Calculated properties

compound  symmetry  case  method  remark  theoretical Eg [eV]  experimental value
CsCaP  P4/nmm  -0.5% biaxial strain in the (001) plane  PBEsol  -  1.57  -
YMgAl  Imma  cell parameters taken from CaMgAl  HISS  -  0.00  -
KTlO2  P-3m1  -  DD-r2SCANH  -  2.70  -
A15 V3Au  Pm-3n  +1.6% equibiaxial strain in (110)  HSE06  -  0.00  unstrained V3Au (A15, Pm-3n): band gap 0 eV (a metal, no gap)
RbMgAsCl6  P312  -  DD-PBE0  -  5.85  -
In2AlGaSe6  P1  at 6 GPa  r2SCANh  -  2.09  -
Nd2Ir3Pt  R-3m  -  MS-B86bl  -  0.00  -
BiPO4  Cmcm  -  B1WC  -  5.11  BiPO4 (phase not stated): band gap 3.7 eV
LaScCo4Ni2C2  I4/mmm  -  HSE06  -  0.00  -
BN  F-43m  under uniaxial strain of +1.2% in the [001] direction  HSE06  -  5.67  unstrained BN (cubic, F-43m): band gap 6.4 eV
CdSe  P42/mnm  -  r2SCAN  -  1.21  CdSe (P63mc): band gap 1.7 eV (300 K)
wolframite-type InVO4  -  -3% equibiaxial strain in (001)  HSE06  -  3.00  -
LaPtO4  P-1  -  HSE06  doubtful: the run may have ended in a false, metastable or unconverged electronic or spin state  0.00  -
ilmenite-type MgGeO3  R-3  -  LDA  -  4.01  MgGeO3 (Pbca): optical gap 5.68 eV (polycrystal, 295 K, diffuse reflectance)
Hf3TiC4  Pm-3m  -  HSE06  -  0.00  -
YSi  Cmcm  cell parameters taken from LuSi  HISS  -  0.00  unstrained YSi (Cmcm): band gap 0 eV (metallic, no gap)
CdHg2Zn2S5  R3m  -  HISS+SOC  -  1.94  -
BaTiF6  R-3m  -  AM05  -  4.46  -
BeAl2Te3Se  P1  -  PBEsol+D3  -  1.69  -
LaSbO4  C2/c  -  LDA  -  2.40  -
V2Mn3Al  Cmmm  -  TM  doubtful  0.00  -
La2ScAg3  P4/mmm  cell parameters taken from Ca2ScAg3  HSE06  -  0.00  -
HgCd4SSe4  R3m  -  HSE12s  -  1.04  -
KIBr2  P63/mmc  -  HISS  -  3.45  -